Calculated properties

At the LAK level, orthorhombic strontium plumbate shows a formation energy of -1.90 eV per atom. Experiment gives it a formation enthalpy of -949.4 kJ/mol (powder, 298.15 K, isoperibol solution calorimetry in 6M HCl).
At the PBE0 level, CsGdCdSe3 (space group Cmcm) shows a formation energy of -1.55 eV per atom.
According to PET-MAD (a learned potential that was trained on r2SCAN), at its own relaxed structure and not DFT's, NaCl-type strontium sulfide has a formation energy of -2.48 eV per atom. As measured, it has a formation enthalpy of -469 kJ/mol (293 K).
According to r²SCAN, Bi4O3(BO3)2 (space group P21/c) has a formation energy of -1.76 eV per atom.
At the B3LYP level, Li2ZrF6 (space group P-31m) shows a formation energy of -3.74 eV per atom.
At the vdW-DF2 level, AuTeI (space group P21/c) shows a formation energy of -0.14 eV per atom.
According to MS2, yttrium tritelluride (space group Cmcm) has a formation energy of -1.03 eV per atom.
At the OFR2 level, zinc bromide (space group I41/acd) shows a formation energy of -0.92 eV per atom. Measurements on it find a formation enthalpy of -328 kJ/mol, or -1.13 eV/atom (298 K).
At the GGA-PBE level, KIn(TeO3)2 (space group Pnma) shows a formation energy of -1.33 eV per atom.
At the RPBE level, α-GeSe (space group Pnma) (remark: it relaxed far from the starting structure) shows a formation energy of -0.20 eV per atom. In the lab, it shows a formation enthalpy of -50.3 kJ/mol (298.15 K, fluorine combustion calorimetry).
At the PET-OMat (a learned potential that was trained on PBE), at its own relaxed structure and not DFT's level, hexagonal MnPtGa (space group P63/mmc) shows a formation energy of -0.43 eV per atom.
According to PBE+D3, Th3P4-type La3Te4 has a formation energy of -1.64 eV per atom.
According to HSE, Ba6Ge25 (space group P4132) has a formation energy of -0.28 eV per atom.
At the r2SCAN0 level, Sc5Si3 (space group P63/mcm) shows a formation energy of -0.83 eV per atom. As measured, it has a formation enthalpy of -719.1 kJ/mol (solute-solvent drop calorimetry at 1473 K).
At the PBE0 level, Ga4SnS7 (space group Pc) shows a formation energy of -0.76 eV per atom.
At the GGA-PBEsol level, palladium(II) selenide (space group P42/mbc) shows a formation energy of -0.33 eV per atom.